Simulation summary

In3GaO6 (space group R3) by HSE06@PBE -> calculated band gap 2.7 eV
TiTaVSi6 (space group P2), (001) in-plane biaxial strain of -1% by GGA-PBE -> calculated band gap 0.0 eV
ferroelectric LiTaO3 (space group R3c) by HSE06@PBE -> calculated band gap 5.6 eV; vs lab value: band gap = 4.7 eV
Ba2BiTaO6 (space group Pmm2), +4.5% (001) biaxial strain, out-of-plane dimension fixed by HSE06@PBE -> calculated band gap 3.1 eV; vs lab value: Ba2BiTaO6 (R-3): band gap = 3.2 eV (film, 40 nm, optical absorption)
ScInN2 (space group P3m1), (0001) in-plane biaxial strain of +3.6% by GGA-PBEsol -> calculated band gap 0.8 eV
Cd2AsCl (space group R3m) by rVV10 -> calculated band gap 0.0 eV
LaMn4Al8 (space group I4/mmm), -2.25% (001) biaxial strain, out-of-plane dimension fixed by GGA-PBEsol -> calculated band gap 0.0 eV
Ni2InBi (space group Pmn21), uniaxially strained by +2.4% along [010] by GGA-PBE -> calculated band gap 0.0 eV
HfZr2SnSe8 (space group Cm), in the HfZr2SnS8 lattice by rev-vdW-DF2 -> calculated band gap 0.0 eV
Al2PSb (space group R3m), uniaxially strained by -2% along [0001] by HSE06@PBE -> calculated band gap 1.0 eV
cubic SrTiO3 (space group Pm-3m), uniaxially strained by +1.5% along [001] by GW (G0W0@PBE) -> calculated band gap 3.1 eV; vs lab value: unstrained SrTiO3 (Pm-3m): band gap = 3.2 eV (bulk)
Si4GeC2Sn (space group Pm), (100) in-plane biaxial strain of +1.5% by GFN1-xTB (tight binding) -> calculated band gap 0.0 eV
Pt4GeSi3 (space group Pm) by PW91+SOC -> calculated band gap 0.0 eV
PbZn2SSe2 (space group P-3m1) by LDA -> calculated band gap 0.0 eV
In3GaS4, nanosheet by HSE06@PBE -> calculated band gap 2.4 eV
wurtzite GaAs (space group P63mc), -2.4% biaxial strain in the (0001) plane by PBE+D3(BJ) -> calculated band gap 0.5 eV; vs lab value: unstrained GaAs (zincblende, F-43m): band gap = 1.43 eV
HgFeAl4Se8 (space group F-43m), +2.25% biaxial strain in the (001) plane, other dimensions held by GGA-PBEsol -> calculated band gap 0.0 eV
Sb4S4BrI3 (space group Pm), uniaxially strained by +1% along [001] by GW (G0W0@PBE) (remark: doubtful: the step to a band edge, which was taken from another method's bands, may not hold here) -> calculated band gap 2.1 eV
Fe6CoPt (space group P4/mmm), uniaxially strained by -1.2% along [110] by GGA-PBE -> calculated band gap 0.0 eV
Pt3SeS5, nanosheet, under an in-plane biaxial strain of +0.75% by HSE06@PBE -> calculated band gap 2.5 eV
Zn2SSe (space group P3m1), +2% (0001) biaxial strain, out-of-plane dimension fixed by PW91 -> calculated band gap 1.3 eV
CaH4ZnO4, nanosheet by GGA-PBE -> calculated band gap 2.8 eV
CaIn (space group Pm-3m) by PBEsol+SOC -> calculated band gap 0.0 eV
In2Ga3AlN6 (space group Cm) by HSE06@PBE -> calculated band gap 2.0 eV
Ga2PAs (space group P-4m2), +1% (100) biaxial strain, out-of-plane dimension fixed by GW (G0W0@PBE) -> calculated band gap 1.7 eV; vs lab value: unstrained Ga2PAs (alloy, F-43m): band gap = 2.0 eV (300 K)
Sn2CGe (space group R3m), +2.25% (0001) biaxial strain, out-of-plane dimension fixed by LDA -> calculated band gap 0.0 eV
BiNb2Ge2Sb (space group P4mm) by GGA-PBEsol -> calculated band gap 0.0 eV
Ga3InO6 (space group Cm) by GGA-PBEsol (remark: doubtful) -> calculated band gap 1.8 eV; vs lab value: (In0.25Ga0.75)2O3 (alloy): band gap = 4.55 eV (film)
CsPbI2Br perovskite (space group P4/mmm) by r²SCAN -> calculated band gap 1.8 eV
Ti4Pt3NiGe4 (space group R3m) by GGA-PBEsol -> calculated band gap 0.8 eV
LaInN2 (space group P4/mmm) by HSE -> calculated band gap 0.0 eV
LaLuO3 (space group P3m1), -1% uniaxial strain along [0001] by PBE0@PBE (remark: doubtful: the k-points may have missed a band edge, or a crossing of bands) -> calculated band gap 6.8 eV; vs lab value: LaLuO3 (Pnma): optical gap = 5.6 eV (at an unstated temperature, on a single crystal)